Crystal; Space group; System; Theory; Remark; Result; expt.
Mg4S3Te; P3m1, #156; -; MACE-MPA-0 (machine-learned potential); -; "shear modulus (Hill average) 15.36 GPa; Young's modulus (Hill average) 41.58 GPa; elastic constant C11 67.08 GPa; elastic constant C12 36.84 GPa; elastic constant C13 35.15 GPa; elastic constant C33 77.46 GPa"; -
Pb7S4Se3; R3m, #160; -; PET-OMat-S (machine-learned potential); -; "shear modulus (Hill average) 24.71 GPa; Young's modulus (Hill average) 63.23 GPa; energy relative to the R-3m order with 29% unlike pairs -0.024 meV/atom"; -
HfNb3Mo2C3; P3m1, #156; -; PET-OMat-S (machine-learned potential); -; "shear modulus (Hill average) 89.01 GPa; Young's modulus (Hill average) 233.9 GPa; elastic constant C11 380.7 GPa; elastic constant C12 112.7 GPa; elastic constant C13 132.7 GPa; elastic constant C33 369.7 GPa"; -
TaNbW2As8; Cm, #8; -; PET-MAD-S 1.6 (machine-learned potential); -; "shear modulus (Hill average) 77.31 GPa; Young's modulus (Hill average) 191.1 GPa; Poisson's ratio (Hill average) 0.236; longitudinal speed of sound in a polycrystal 4.805 km/s; transverse speed of sound in a polycrystal 2.824 km/s; elastic Debye temperature 357.5 K"; -
Fe3Co2Pd7; P-4m2; -; MACE-MPA-0 (machine-learned potential); -; "shear modulus (Hill average) 79.44 GPa; Young's modulus (Hill average) 207.1 GPa; elastic constant C11 239.9 GPa; elastic constant C12 146.0 GPa; elastic constant C13 141.4 GPa; elastic constant C33 243.8 GPa"; -
Cu2InAlO4; P-3m1; -; DFT-PBE; -; "shear modulus (Hill average) 46.39 GPa; Young's modulus (Hill average) 125.1 GPa; elastic constant C11 183.9 GPa; elastic constant C12 80.94 GPa; elastic constant C13 96.65 GPa"; -
Ru2Ni; P6_3/mmc, #194; -; SevenNet-l3i5 (machine-learned potential); -; "shear modulus (Hill average) 80.84 GPa; Young's modulus (Hill average) 216.8 GPa; elastic constant C11 339.2 GPa; elastic constant C12 197.0 GPa; elastic constant C13 129.8 GPa; elastic constant C33 455.9 GPa"; -
GaAl4As5; Cm, #8; -; GFN1-xTB (tight binding); -; "shear modulus (Hill average) 28.28 GPa; Young's modulus (Hill average) 74.03 GPa; Poisson's ratio (Hill average) 0.309; Vickers hardness (empirical estimate) 4.270 GPa; longitudinal speed of sound in a polycrystal 4.970 km/s; transverse speed of sound in a polycrystal 2.613 km/s"; -
HfZrPd2Al2; P-62m, #189; -; PET-OMat-S (machine-learned potential); -; "shear modulus (Hill average) 47.35 GPa; Young's modulus (Hill average) 126.7 GPa; elastic constant C11 198.1 GPa; elastic constant C12 89.28 GPa; elastic constant C13 118.3 GPa; elastic constant C33 138.1 GPa"; -
TiSiO4; F-43m; -; DFT-PBE; -; "shear modulus (Hill average) 25.17 GPa; Young's modulus (Hill average) 70.15 GPa; elastic constant C11 131.9 GPa; elastic constant C12 98.72 GPa; elastic constant C44 33.32 GPa"; -
Sn7Si3; R3m, #160; -; GFN1-xTB (tight binding); -; "shear modulus (Hill average) 20.14 GPa; Young's modulus (Hill average) 54.40 GPa; elastic constant C11 89.71 GPa; elastic constant C12 47.81 GPa; elastic constant C13 42.86 GPa; elastic constant C33 101.0 GPa"; -
Hg2ZnS2Se; I-4m2, #119; -; Stillinger-Weber (force field); -; "shear modulus (Hill average) 18.80 GPa; Young's modulus (Hill average) 51.56 GPa; elastic constant C11 103.8 GPa; elastic constant C12 45.47 GPa; elastic constant C13 54.13 GPa; elastic constant C33 87.28 GPa"; -
In4SbAs3; P-43m; -; DFT-PBEsol; doubtful: the k-mesh, or the interpolation on it, may be too coarse; "shear modulus (Hill average) 16.58 GPa; Young's modulus (Hill average) 44.95 GPa; elastic constant C11 68.24 GPa; elastic constant C12 43.45 GPa; elastic constant C44 20.15 GPa; Poisson's ratio (Hill average) 0.355"; -
Cd2AsI; R3m; -; DFT-PBEsol; -; "shear modulus (Hill average) 7.56 GPa; Young's modulus (Hill average) 20.72 GPa; elastic constant C11 61.09 GPa; elastic constant C12 37.11 GPa; elastic constant C13 10.12 GPa; elastic constant C33 30.47 GPa"; -
WTiSi2; Pm; -; PET-MAD-S 1.6 (machine-learned potential); doubtful: it relaxed to a cell whose proportions differ from the given one's by over 8%; "shear modulus (Hill average) 87.57 GPa; Young's modulus (Hill average) 226.3 GPa; Poisson's ratio (Hill average) 0.292; longitudinal speed of sound in a polycrystal 5.976 km/s; transverse speed of sound in a polycrystal 3.239 km/s; elastic Debye temperature 443.1 K"; -
Au3AgSn4; P2/m, #10; -; PET-OMat-S (machine-learned potential); -; "shear modulus (Hill average) 18.86 GPa; Young's modulus (Hill average) 51.85 GPa"; -
Mg2CdZnO4; C2/m, #12; -; MACE-MPA-0 (machine-learned potential); -; "shear modulus (Hill average) 66.85 GPa; Young's modulus (Hill average) 173.5 GPa; highest zone-centre vibration of the computed cell 574.5 cm⁻¹; energy relative to the R-3m order 11.98 meV/atom; Poisson's ratio (Hill average) 0.297; longitudinal speed of sound in a polycrystal 6.438 km/s"; -
MnCu2; Pnma, #62; -; SevenNet-0 (machine-learned potential); doubtful: it relaxed to a cell whose proportions differ from the given one's by over 8%; "shear modulus (Hill average) 19.01 GPa; Young's modulus (Hill average) 52.93 GPa"; -
Ga7BN8; Pm, #6; -; GFN1-xTB (tight binding); -; "shear modulus (Hill average) 61.13 GPa; Young's modulus (Hill average) 155.6 GPa; Poisson's ratio (Hill average) 0.272; Vickers hardness (empirical estimate) 9.231 GPa; longitudinal speed of sound in a polycrystal 6.033 km/s; transverse speed of sound in a polycrystal 3.374 km/s"; -
Mg5ZnS6; P4/mmm, #123; -; MACE-MPA-0 (machine-learned potential); -; "shear modulus (Hill average) 46.95 GPa; Young's modulus (Hill average) 115.6 GPa; elastic constant C11 140.7 GPa; elastic constant C12 34.68 GPa; elastic constant C13 43.41 GPa; elastic constant C33 120.5 GPa"; -
Ta2W3; C2/m; -; MACE-MPA-0 (machine-learned potential); -; "shear modulus (Hill average) 108.3 GPa; Young's modulus (Hill average) 290.6 GPa"; Ta0.4W0.6 (alloy, Im-3m): Young's modulus 290 GPa (polycrystal, powder metallurgy, read from smoothed curve)
Ba2ZrSnO6; P4/mmm, #123; -; rigid-ion Morse (force field); -; "shear modulus (Hill average) 97.84 GPa; Young's modulus (Hill average) 245.4 GPa; elastic constant C11 293.1 GPa; elastic constant C12 112.7 GPa; elastic constant C13 89.98 GPa; elastic constant C33 324.5 GPa"; -
TiCrCSi; R3m, #160; -; PET-OMat-S (machine-learned potential); -; "shear modulus (Hill average) 31.23 GPa; Young's modulus (Hill average) 87.98 GPa; elastic constant C11 239.4 GPa; elastic constant C12 108.1 GPa; elastic constant C13 121.7 GPa; elastic constant C33 269.1 GPa"; -
zincite (zinc(II) oxide); -; -; SevenNet-l3i5+D3(BJ) (machine-learned potential); -; "shear modulus (Hill average) 37.18 GPa; Young's modulus (Hill average) 102.3 GPa; energy relative to the P42/mnm structure -35.59 meV/atom; Poisson's ratio (Hill average) 0.376; longitudinal speed of sound in a polycrystal 5.805 km/s; transverse speed of sound in a polycrystal 2.586 km/s"; shear modulus 45 GPa (hexagonal, polycrystal, 293 K), Young's modulus 125 GPa (ceramic, approximate, extrapolated to zero porosity, ultrasonic velocity), Poisson's ratio 0.351 (ceramic, 298 K, 0.5% porosity), longitudinal speed of sound 6.4 km/s (300 K), transverse speed of sound 2835 m/s (ceramic, microwave sintered, extrapolated to zero porosity, ultrasonic velocity)
NaAgHgO2; I4mm, #107; -; MACE-MPA-0 (machine-learned potential); -; "shear modulus (Hill average) 19.19 GPa; Young's modulus (Hill average) 51.04 GPa; elastic constant C11 86.87 GPa; elastic constant C12 41.20 GPa; elastic constant C13 23.83 GPa; elastic constant C33 98.44 GPa"; -
IrNi2Si6; P-3m1; -; PET-OMat-S (machine-learned potential); -; "shear modulus (Hill average) 33.48 GPa; Young's modulus (Hill average) 93.67 GPa; elastic constant C11 194.1 GPa; elastic constant C12 127.0 GPa; elastic constant C13 131.6 GPa; elastic constant C33 226.7 GPa"; -
SnSi7; P-4m2, #115; cell parameters taken from GeSi7; DFT-PBEsol; -; "shear modulus (Hill average) 50.63 GPa; Young's modulus (Hill average) 131.2 GPa; elastic constant C11 177.2 GPa; elastic constant C12 62.71 GPa; elastic constant C13 81.71 GPa; elastic constant C33 154.1 GPa"; -
Hg2SSe; P3m1, #156; -; PET-OMat-S (machine-learned potential); -; "shear modulus (Hill average) 15.47 GPa; Young's modulus (Hill average) 41.50 GPa; elastic constant C11 64.98 GPa; elastic constant C12 36.40 GPa; elastic constant C13 28.05 GPa; elastic constant C33 77.18 GPa"; -
AlB2-type scandium diboride; P6/mmm, #191; -; PET-OMAD-S (machine-learned potential); -; "shear modulus (Hill average) 181.2 GPa; Young's modulus (Hill average) 405.8 GPa; elastic constant C11 472.1 GPa; elastic constant C12 53.68 GPa; elastic constant C13 60.22 GPa; elastic constant C33 328.7 GPa"; Young's modulus 480 GPa (experiment quoted from Levchenko et al.)
GdPtHgAg; F-43m, #216; -; PET-OMat-S (machine-learned potential); -; "shear modulus (Hill average) 5.99 GPa; Young's modulus (Hill average) 17.54 GPa; elastic constant C11 82.89 GPa; elastic constant C12 80.06 GPa; elastic constant C44 13.91 GPa; Poisson's ratio (Hill average) 0.464"; -
face-centered cubic magnesium metal; -; -; EAM (force field); -; "shear modulus (Hill average) 18.25 GPa; Young's modulus (Hill average) 47.23 GPa; energy relative to the P63/mmc structure 6.11 meV/atom; Poisson's ratio (Hill average) 0.294; longitudinal speed of sound in a polycrystal 5.928 km/s; transverse speed of sound in a polycrystal 3.203 km/s"; "Mg (P63/mmc): shear modulus 17 GPa (298 K, annealed), longitudinal speed of sound 5.77 km/s (ultrasonic), transverse speed of sound 3.05 km/s (polycrystal, 295 K); Mg (hcp, P63/mmc): Young's modulus 45 GPa (298 K), Poisson's ratio 0.29 (polycrystal)"
Hf3PtS8; P2/m, #10; -; SevenNet-l3i5+D3(BJ) (machine-learned potential); -; "shear modulus (Hill average) 23.73 GPa; Young's modulus (Hill average) 61.01 GPa; Poisson's ratio (Hill average) 0.285"; -